Computed values

Crystal, Space group, System, Method, Remark, Mean atomic volume [Å³ per atom], lab value
Cs2NaYCl6, Fm-3m, at 1 GPa, PBEsol, -, 29, Cs2NaYCl6 (Fm-3m) at ambient pressure: volume = 30.97 Å³/atom (diffraction)
hafnium(I) chloride, R-3m, -, PBE+D3(BJ), -, 21, -
LaN3Sc2, P-3m1, -, PBEsol, -, 13, -
hcp lanthanum metal, P63/mmc, +1.2% axial strain in the [11-20] direction, LDA, -, 35, unstrained La (Fm-3m): volume = 37.13 Å³/atom (diffraction)
Pd3Hg, Pm-3m, -, revPBE, -, 17, -
ordered ZnSe0.5Te0.5, P3m1, -2.4% axial strain in the [0001] direction, r²SCAN, -, 25, -
ordered Sn0.125Si0.375Ge0.5, P3m1, (11-20)-plane biaxial strain: +1%, PBEsol, -, 23, -
O6PbSnSr2, P4/mmm, at 4 GPa, LDA, -, 14, -
ordered Si0.375Ge0.625, Pmm2, (100)-plane biaxial strain: +0.75%, GFN1-xTB (tight binding), -, 24, -
ordered In1.5Ga0.5S3, R3, (0001)-plane biaxial strain: +3%, MACE-MPA-0 (machine-learned potential), -, 22, -
Cs2Na2Sb2O5, Cm, -, MACE-MPA-0 (machine-learned potential), -, 26, -
Zr2TiN3, C2/m, -2.4% uniaxial strain along [010], PBE, -, 11, -
AgAl3, P4/mmm, -, r²SCAN, -, 16, -
Ge3Si8Sn, P3m1, +1% axial strain in the [0001] direction, GFN1-xTB (tight binding), -, 23, -
H2O3Se, P1, at 2 GPa, PET-MAD-S 1.6+D3(BJ) (machine-learned potential), -, 10, -
Ge4Ni2PdPt, Pm, (001)-plane biaxial strain: -2.4%, MACE-MPA-0 (machine-learned potential), -, 15, -
zinc-blende Si0.5Ge0.5, F-43m, -2% axial strain in the [111] direction, PET-OMAD-S (machine-learned potential), -, 21, -
fcc cobalt metal, -, -, r²SCAN, -, 11, "volume = 11.13 Å³/atom (291 K, diffraction)"
hafnium(IV) silicate, P-4m2, at 20 GPa, PBE, -, 9, HfSiO4 (I41/amd) at ambient pressure: volume = 10.73 Å³/atom (diffraction)
Ag2GeLi4Zn, R3m, -0.75% axial strain in the [0001] direction, SevenNet-0 (machine-learned potential), -, 16, -
S8SnTiZr2, C2/m, "C2/m configuration, 33% heteroatomic pairs", PBE, -, 23, -
Al4As3O16P, I-4, +3% axial strain in the [001] direction, PBE, -, 17, -
GeNiTi, Pnma, -, MACE-MPA-0 (machine-learned potential), -, 14, -
H-phase CSTi2, -, at 2 GPa, LDA, -, 12, CSTi2 (P63/mmc) at ambient pressure: volume = 12.49 Å³/atom (diffraction)
MgZnSiGeO6, R3, -3% biaxial strain in the (0001) plane, PET-OMat-S+D3(BJ) (machine-learned potential), -, 9, -
ordered Sc0.5Al0.5N, Pna21, -, SevenNet-0 (machine-learned potential), doubtful: it relaxed to a cell whose proportions differ from the given one's by over 8%, 12, -
Bi2GeSb2Te7, P3m1, -, rev-vdW-DF2, -, 32, -
Hf2GeSiO8, I-4, +1.6% biaxial strain in the (001) plane, SevenNet-l3i5 (machine-learned potential), -, 10, -
InLiMn4O10, Pm, -, PBE+U, -, 12, -
aluminium nitride, -, -, PET-OMat-S (machine-learned potential), -, 11, volume = 10.43 Å³/atom (diffraction)
In2Ga3As5, C2, -, SevenNet-l3i5 (machine-learned potential), -, 26, -
ordered Hf0.5Ti0.5O2, I-4m2, -, PBE, -, 13, -